Calculated properties

A Tl dopant on a Pb site (Tl_Pb) (site 1 of 2) in Pb₃O₄ [Pbam] (x_Tl = 16.7%) was studied in r²SCAN, where its lattice constant c equals 3.477 Å, its mean distance from the doped site to its 6 nearest neighbours equals 2.290 Å and its change in volume per atom equals -1.523 %.

In the lab, GeCu2O4 (I41/amd) shows a = 5.594, c = 9.362 Å (50 K, neutron powder diffraction). Within r²SCAN, spinel GeCu₂O₄ (remark: doubtful) is found to have a lattice constant c of 9.772 Å.

Within HSE, a Ge dopant on a Se site (Ge_Se) in chalcopyrite AgGaSe₂ [I4̄2d] (x_Ge = 25%) is found to have a lattice constant c of 10.85 Å, a mean distance from the doped site to its 4 nearest neighbours of 2.532 Å and a change in volume per atom of -4.999 %.

An Al dopant on a Ni site (Al_Ni) (site 5 of 5) in VNi₁₂Sb₃ [P4/mmm] (x_Al = 8.33%) was studied in r²SCAN, where its lattice constant c equals 15.00 Å, its mean distance from the doped site to its 12 nearest neighbours equals 2.659 Å and its change in volume per atom equals 2.849 %.

Within r²SCAN, a Pb dopant on a Ti site (Pb_Ti) in Ti₃Ni₄ [R3̄] (1 of 12 replaced) (remark: doubtful: the cells may differ in a second way, such as a distortion that only some of them made, so their differences needn't come from the stated change) is found to have a lattice constant c of 4.986 Å, a mean distance from the doped site to its 10 nearest neighbours of 2.802 Å and a change in volume per atom of 2.055 %.

Within r²SCAN, Ga2AsSb [C2/m] is found to have a lattice constant c of 7.017 Å, a density of 6.570 g/cm³, a mean distance to the nearest neighbour of 2.710 Å and a mean distance from As to its 6 nearest neighbours of 2.652 Å.

A Se dopant on an As site (Se_As) (site 2 of 3) in Ga₃AlAs₃Sb [R3m] (1 of 12 replaced) was studied in r²SCAN (remark: doubtful: two programs disagree under PBEsol), where its lattice constant c equals 40.11 Å.

Measurements on YbOBr (P4/nmm) find c = 8.309 Å (powder X-ray diffraction). YbOBr [P4/nmm] was studied in r2SCAN+D3(BJ) (remark: doubtful), where its lattice constant c equals 8.405 Å, its mean distance to the nearest neighbour equals 2.500 Å and its mean spacing of the layers equals 8.405 Å.

Within r²SCAN, an Ag dopant on a Cu site (Ag_Cu) in Cu₂SiTe₄ [P4̄2m] (1 of 8 replaced) is found to have a lattice constant c of 5.498 Å, a mean distance from the doped site to its 4 nearest neighbours of 2.740 Å and a change in volume per atom of 1.597 %.

Within HSE, Be substituting for Mg in NiAs-type MgTe [P63/mmc] (25% Be) is found to have a lattice constant c of 6.668 Å, a mean distance from the doped site to its 6 nearest neighbours of 2.844 Å and a change in volume per atom of -4.197 %.

Within HSE, BaPbCu₄O₄ [I4̄m2] (remark: doubtful: two programs disagree under PBEsol) is found to have a lattice constant c of 9.940 Å.

Within r2SCAN+rVV10, Ge₄SSe₃ [Pm] is found to have a lattice constant c of 10.87 Å and a β of the conventional cell of 90.32 °.

Within r²SCAN, a P dopant on a Cu site (P_Cu) in CuAlTe₂ [I4̄2d] (1 of 8 replaced) is found to have a lattice constant c of 12.24 Å, a mean distance from the doped site to its 4 nearest neighbours of 2.721 Å and a change in volume per atom of 1.054 %.

Within r²SCAN, La₂Pd₃AuSb₄ [C222] is found to have a lattice constant c of 10.46 Å.

Within r2SCAN+rVV10, a Re dopant on a Mn site (Re_Mn) in Ge₂MnSe₄ [R3̄m] (1 of 4 replaced) (remark: doubtful: two programs disagree under rVV10) is found to have a lattice constant c of 38.96 Å.

In experiments on Cu3Nb2O8 (P-1), a = 5.183, b = 5.486, c = 6.014 Å (triclinic, Cu3NbTaO8 type, 300 K, single crystal X-ray diffraction, on the paper's own axes). Cu3Nb2O8 [P-1] was studied in r²SCAN (remark: not the ground state; doubtful: two programs disagree under PBEsol), where its lattice constant c equals 6.038 Å.

A Ge dopant on a Sn site (Ge_Sn) (next to 3 Se and 3 Te) in Pb₅Sn₂Se₂Te₅ [Cm] (1 of 6 replaced) was studied in r²SCAN (remark: doubtful: the cells may differ in a second way, such as a distortion that only some of them made, so their differences needn't come from the stated change), where its lattice constant c equals 26.20 Å and its change in volume per atom equals 0.284 %.

An Ir dopant on a Si site (Ir_Si) in low quartz (SiO₂) (1 of 9 replaced) was studied in HSE, where its lattice constant c equals 5.723 Å, its mean distance from the doped site to its 4 nearest neighbours equals 1.882 Å and its change in volume per atom equals 2.579 %.

Li substituting for Pb (site 2 of 4) in Pb8Se5Te3 [R-3m] (12.5% Li) was studied in r²SCAN (remark: doubtful), where its lattice constant c equals 86.94 Å.

A Si dopant on an O site (Si_O) (site 1 of 2) in trirutile Ta₂VO₆ (1 of 24 replaced) was studied in r²SCAN (remark: not the ground state), where its lattice constant c equals 9.151 Å, its mean distance from the doped site to its 3 nearest neighbours equals 2.170 Å and its change in volume per atom equals 1.415 %.

A Ga dopant on a Ge site (Ga_Ge) (next to 2 Ge and 2 Sn) in SnGe₄C [I4̄m2] (1 of 20 replaced) was studied in r²SCAN, where its lattice constant c equals 16.99 Å, its mean distance from the doped site to its 4 nearest neighbours equals 2.530 Å and its change in volume per atom equals -0.575 %.

S substituting for O in tetragonal scheelite BiVO4 [I41/a] (6.25% S) was studied in r²SCAN, where its lattice constant c equals 12.15 Å, its mean distance from the doped site to its nearest neighbour equals 2.350 Å and its change in volume per atom equals 9.197 %.

O substituting for S in 1T-TaS2 [P-3m1] (5.56% O) was studied in r2SCAN+D3(BJ) (remark: doubtful: the cells may differ in a second way, such as a distortion that only some of them made, so their differences needn't come from the stated change), where its lattice constant c equals 5.967 Å, its mean distance from the doped site to its 3 nearest neighbours equals 2.096 Å and its change in volume per atom equals -0.400 %.

Within GGA-PBEsol, Cu₃Ag₃Sn₂Sb₂ [Pm] (remark: doubtful) is found to have a lattice constant c of 8.405 Å.